Simulation summary

Al8P5As3 (Amm2), Amm2 atomic arrangement with 54% mixed pairs; r2SCAN; volume: 21 Å³ per atom
Al2GeS (I-42d), at 6 gigapascals; PBEsol; volume: 20 Å³ per atom
ScPS2Se2 (P1); PBEsol; volume: 24 Å³ per atom
Ti5Nb4Al (P4/mmm), in the unit cell of Ti5W4Al; HSE06; calculated band gap: 0.0 eV
tungsten carbide (WC) (P4/nmm), (100) plane strained biaxially by +1.5%; PET-OMAD-S (machine-learned potential); volume: 10 Å³ per atom [measured: unstrained WC (P-6m2): volume 10.38 Å³/atom (300 K, diffraction)]
Sr9Cd4Bi9 (Pbam), (010) plane strained biaxially by +1%; optB88-vdW; volume: 37 Å³ per atom
PuIn2 (Cmmm), (100) plane strained biaxially by +0.75%; optB86b-vdW (remark: not the ground state); density of states within about 0.4 eV of the Fermi level: 2.455 states/eV per atom; largest spin moment on one atom: 5.212 μB
Sr2ZnO2Cl2 (C2/m); SevenNet-l3i5 (machine-learned potential); formation energy: -2.3 eV per atom
Ir3Si2 (P-3m1); PBEsol; volume: 14 Å³ per atom
C54 titanium digermanide, +3% uniaxial deformation along [100]; r2SCAN; density of states within about 0.2 eV of the Fermi level: 0.333 states/eV per atom; energy relative to the unstrained cell: 8.923 meV/atom; uniaxial stress, positive in tension: 5.929 GPa
HfW2S8 (P-3m1); rev-vdW-DF2; hole mass (harmonic mean over directions): 0.727 m_e
Zr2N2Te (Immm), (001) plane strained biaxially by +3%; HSE06; longest distance from Te to its first shell of neighbours: 3.008 Å; strain normal to the (001) plane: -2.323 %
W3ReS8 (P-6m2), (0001) plane strained biaxially by +1.5%; GFN1-xTB (tight binding) (remark: doubtful: it relaxed to a cell whose proportions differ from the given one's by over 8%); density of states within about 0.4 eV of the Fermi level: 0.185 states/eV per atom; energy relative to the unstrained cell: 5.113 meV/atom; mean in-plane stress, positive in tension: 3.221 GPa
Zr3Fe2Co (P4/mmm); PBEsol; formation energy: -0.3 eV per atom
Cu2SiTe3 (Cc); HSE06; calculated band gap: 0.9 eV
YLuCr2O8 (I-4m2), ferromagnetic configuration; PBEsol; formation energy: -2.6 eV per atom